Computed values

DFT-r2SCAN run on RhAl [Cmmm] finished: electron-phonon coupling constant λ = 0.115, electron mean free path at room temperature = 59.49 nm
DFT-r2SCAN run on CaZn2In [Fm-3m] finished: electron-phonon coupling constant λ = 0.392, electron mean free path at room temperature = 12.83 nm
DFT-PBEsol run on NiNbHf [Ima2], lattice fixed to that of TaNbNi finished: electron-phonon coupling constant λ = 0.570, electron mean free path at room temperature = 2.638 nm
DFT-PBEsol run on Nb₂WCN₂ [Amm2] (remark: doubtful) finished: electron-phonon coupling constant λ = 0.099, electron mean free path at room temperature = 21.41 nm
DFT-r2SCAN run on Al₂AgNi [Fm-3m] finished: electron-phonon coupling constant λ = 0.300, electron mean free path at room temperature = 17.62 nm
DFT-PBEsol run on orthorhombic RuB₂, biaxially strained by -0.5% in the (010) plane finished: electron-phonon coupling constant λ = 0.383, electron mean free path at room temperature = 8.688 nm; vs observed: unstrained RuB2 (Pmmn): electron–phonon coupling constant 0.45 (polycrystal, by McMillan's formula, McMillan formula)
DFT-r2SCAN run on Mo [Im-3m] finished: electron-phonon coupling constant λ = 0.420, electron mean free path at room temperature = 13.23 nm; vs observed: electron–phonon coupling constant 0.41 (by McMillan's formula, inverted McMillan formula from Tc and the Debye temperature)
DFT-PBEsol run on V [Fd-3m] (remark: doubtful) finished: electron-phonon coupling constant λ = 0.855, electron mean free path at room temperature = 1.424 nm; vs observed: V (Im-3m): electron–phonon coupling constant 0.6 (empirical, from tunnelling or Tc measurements)
DFT-PBEsol run on ScMgB₄ [Pmmm], superlattice, 1/1 stacking finished: electron-phonon coupling constant λ = 0.287, electron mean free path at room temperature = 17.66 nm
DFT-r2SCAN run on NiPtSi₂ [Pmn2₁] finished: electron-phonon coupling constant λ = 0.310, electron mean free path at room temperature = 9.903 nm
DFT-r2SCAN run on WMoGe2Si2 [Cm] finished: electron-phonon coupling constant λ = 0.097, electron mean free path at room temperature = 32.71 nm
DFT-r2SCAN run on GaZr₆Si [Pm-3] (remark: doubtful) finished: electron-phonon coupling constant λ = 1.081, electron mean free path at room temperature = 1.264 nm
DFT-PBEsol run on V₃B₄ [Immm] finished: electron-phonon coupling constant λ = 0.258, electron mean free path at room temperature = 10.45 nm
DFT-r2SCAN run on InAg₃Ba₂ [Cm] finished: electron-phonon coupling constant λ = 0.270, electron mean free path at room temperature = 5.829 nm
DFT-r2SCAN run on ZrHfB₄ [Immm], lattice fixed to that of HfTaB₄ finished: electron-phonon coupling constant λ = 0.117, electron mean free path at room temperature = 57.80 nm
DFT-PBEsol run on rock-salt NbC, biaxially strained by +1% in the (110) plane finished: electron-phonon coupling constant λ = 0.850, electron mean free path at room temperature = 3.780 nm; vs observed: unstrained NbC (rock salt, Fm-3m): electron–phonon coupling constant 0.6 (powder, by McMillan's formula, specific heat and Tc with McMillan formula)